Calculated properties

Sb2O9S2 (P41212, #92) by DFT-HSE06 => ε∞ 2.90, wavenumber of the lowest optical phonon at the Γ point 24 1/cm, highest zone-centre vibrational frequency including the LO shift 1278 1/cm
ordered Ga0.5Al0.5Sb (P-4m2, #115) by DFT-r2SCAN => ε∞ 12.54, wavenumber of the lowest optical phonon at the Γ point 65 1/cm, highest zone-centre vibrational frequency including the LO shift 337 1/cm, mean infrared-active phonon frequency 246 1/cm
Mg2NbN3 (magnesium niobium nitride) (Cmc21, #36) by DFT-r2SCAN => ε∞ 5.25, wavenumber of the lowest optical phonon at the Γ point 173 1/cm, highest zone-centre vibrational frequency including the LO shift 871 1/cm, mean infrared-active phonon frequency 456 1/cm, ionic contribution to the static dielectric constant 5.18
Bi24Nb2O41 (P222) by DFT-r2SCAN => ε∞ 5.56, wavenumber of the lowest optical phonon at the Γ point 22 1/cm, highest zone-centre vibrational frequency including the LO shift 805 1/cm, mean infrared-active phonon frequency 43 1/cm
Rb2Zn2O3 (rubidium zinc oxide) (P21/c, #14) by DFT-r2SCAN => ε∞ 3.76, wavenumber of the lowest optical phonon at the Γ point 55 1/cm, highest zone-centre vibrational frequency including the LO shift 610 1/cm, lowest polar transverse optical phonon frequency ωTO 74 1/cm, birefringence in the static limit 0.438
Mg4MnTe5 (magnesium manganese telluride) (I-4, #82) by HSE06, on the structure from r²SCAN+rVV10 => ε∞ 5.15
SrFeSbO5 (C2/c) by HSE06, on the structure from r²SCAN => ε∞ 3.69
MnSrTeO6 (P312, #149) by HSE06, on the structure from r²SCAN => ε∞ 3.82
Sr2Mn2O5 (Pbam) by HSE06, on the structure from r²SCAN => ε∞ 4.89
Zn2AuF5 (zinc gold fluoride) (C2/c, #15) by r²SCAN0 => ε∞ 2.55, wavenumber of the lowest optical phonon at the Γ point 32 1/cm, highest zone-centre vibrational frequency including the LO shift 557 1/cm
Sr7Mo4O19 (C2/m) by r²SCANh => ε∞ 4.36, wavenumber of the lowest optical phonon at the Γ point -57 1/cm, highest zone-centre vibrational frequency including the LO shift 873 1/cm
ilmenite-type silver antimonate by r²SCANh => ε∞ 3.99, wavenumber of the lowest optical phonon at the Γ point 75 1/cm, highest zone-centre vibrational frequency including the LO shift 678 1/cm
Ba2ZnO3 (barium zinc oxide) (C2/c, #15) by r²SCANh => ε∞ 3.83, wavenumber of the lowest optical phonon at the Γ point 55 1/cm, highest zone-centre vibrational frequency including the LO shift 627 1/cm
ScCuAs2O7 (C2, #5) by DFT-r2SCAN => ε∞ 4.21, wavenumber of the lowest optical phonon at the Γ point 41 1/cm, highest zone-centre vibrational frequency including the LO shift 987 1/cm, lowest polar transverse optical phonon frequency ωTO 41 1/cm, birefringence in the static limit 1.15
BaAl2O(BO3)2 (R32) by r²SCAN0 => ε∞ 2.30, wavenumber of the lowest optical phonon at the Γ point 44 1/cm, highest zone-centre vibrational frequency including the LO shift 1449 1/cm [lab value: electronic permittivity = 2.3 (along c, square of the refractive index at the longest measured wavelength)]
scheelite-type calcium molybdate (I41/a, #88) by DFT-HSE06 => ε∞ 3.51, wavenumber of the lowest optical phonon at the Γ point 115 1/cm, highest zone-centre vibrational frequency including the LO shift 943 1/cm